Computed values

GGA-PBEsol predicts that Sc2SiTe (R-3m) has a volume of 22 A^3/atom.
r2SCAN+D3(BJ) predicts that Sr2SeI2 (C2/m) has a volume of 39 A^3/atom.
GGA-PBEsol predicts that Ti4Sb4Te3Se (C2, monoclinic) has a volume of 22 A^3/atom.
GGA-PBEsol gives zirconium(III) nitride (P-62m, hexagonal) a volume of 13 A^3/atom. When ZrN (Fm-3m) is measured, the volume is 11.99 Å³/atom (diffraction).
MACE-MPA-0 (machine-learned potential) gives gadolinium dicarbide (I4/mmm, tetragonal) a volume of 15 A^3/atom.
MACE-MPA-0 (machine-learned potential) gives CaMg2Ir (Cmcm, orthorhombic) a volume of 22 A^3/atom.
r2SCAN meta-GGA predicts that FeSi-type OsSi (P213) has a volume of 14 A^3/atom. When it is measured, the volume is 13.22 Å³/atom (diffraction).
GGA-PBEsol gives Ir8Rh2Co (C2/m, monoclinic) a volume of 14 A^3/atom.
DFT-LDA predicts that InGaSSe (Pmn21, orthorhombic) has a volume of 22 A^3/atom.
SCAN gives Li2CdSiSe4 (I-42m, tetragonal) a volume of 24 A^3/atom.
r2SCAN meta-GGA gives Ti6Rh8NiPd (I4/mmm, tetragonal) a volume of 14 A^3/atom.
SCAN+rVV10 predicts that As2SO (P-1, triclinic) has a volume of 21 A^3/atom.
HSE06 hybrid DFT gives Mg3Lu4Co2 (P2/m, monoclinic) a volume of 23 A^3/atom.
r2SCAN meta-GGA predicts that TaNbMoMn (P4mm) has a volume of 15 A^3/atom.
MACE-MPA-0 (machine-learned potential) gives Ca2H3Br (P-3m1, trigonal) a volume of 15 A^3/atom.
HSE06 hybrid DFT predicts that Sc4Li2Al3Ga (Amm2, orthorhombic) has a volume of 20 A^3/atom.